First-principles data

Within GFN1-xTB (tight binding), ordered GaP$_{0.5}$As$_{0.25}$Sb$_{0.25}$ (P3m1) (-1% uniaxial strain along [1-100]) (remark: without LO-TO splitting) is found to have a highest optical phonon frequency at Γ of 334 cm⁻¹.
the scandium gallium nitride Sc$_2$GaN$_3$ (Immm) was studied in B3LYP, where its computed smallest direct gap equals 3.244 eV.
VPd3Au2 (Cmmm) was studied in GGA-PBEsol (remark: not the ground state), where its E$_f$ equals -0.18 eV per atom.
Within r²SCAN, Sn$_2$Cd$_3$S$_2$Te$_3$ (R$\bar{3}$m) (remark: doubtful: the cell's symmetry or starting geometry may have kept it from a lower structure) is found to have an average volume per atom of 26.5 Å³/atom.
CdGeTeO$_6$ (P312) was studied in r²SCAN (remark: without LO-TO splitting), where its highest optical phonon frequency at Γ equals 716 cm⁻¹.
the cadmium indium nitride Cd$_2$InN (P6$_3$/mmc) was studied in rMS-RPBEl, where its computed band gap E$_g$ equals 0.00 eV.
ordered In$_{0.25}$Al$_{0.75}$As$_{0.5}$Sb$_{0.5}$ (R3m) was studied in LAK (remark: doubtful: it includes the strain energy of another functional's geometry), where its E$_f$ equals -0.35 eV per atom.
Within LDA, the rubidium zinc chloride Rb$_2$ZnCl$_4$ (I4/mmm) is found to have a softest optical mode frequency at q = 0 (negative if unstable) of 60.11 cm⁻¹, an average electronic part of the relative permittivity of 3.152, a directionally averaged long-wavelength refractive index of 1.776 and an optical anisotropy Δn (n$_e$ − n$_o$) of -0.048.
Within GGA-PBEsol, the zirconium palladium aluminum germanide Zr$_3$PdAl$_3$Ge$_2$ (P$\bar{6}$2m) is found to have a C33 of 202.4 GPa, a C44 of 84.35 GPa, a ν$_H$ of 0.332, a longitudinal acoustic velocity (polycrystalline average) of 5.536 km/s, a polycrystalline transverse sound velocity of 2.776 km/s and a Debye temperature from elastic constants of 359.6 K.
Experiment gives ZnGa2Se4 (I-42m) a band gap of 2.44 eV (defective stannite, single crystal, 0 K, temperature-dependent optical absorption). Within HSE, defect stannite ZnGa$_2$Se$_4$ is found to have a computed smallest direct gap of 2.119 eV.
the barium yttrium sulfide Ba$_3$Y$_2$S$_6$ (I4/mmm) was studied in r²SCAN-L, where its directional harmonic mean hole mass ⟨1/m$_h$*⟩⁻¹ equals 0.759 mₑ.
Within OFR2, Zr$_2$Fe$_2$Al intermetallic (C2/m) is found to have a DOS near E$_F$ (about ±0.4 eV) of 0.837 states/eV per atom.